Calculated properties

| Compound | System | Theory | Remark | Highest-frequency Γ mode without LO–TO splitting [cm⁻¹] | lab value |
|---|---|---|---|---|---|
| zinc-blende Si$_{0.5}$Ge$_{0.5}$ | +2% uniaxial strain along [111] | LDA | without LO-TO splitting | 414 | Si0.5Ge0.5 (diamond-type random alloy, Fd-3m): highest zone-centre phonon 490 cm⁻¹ (film, 300 K, Raman scattering) |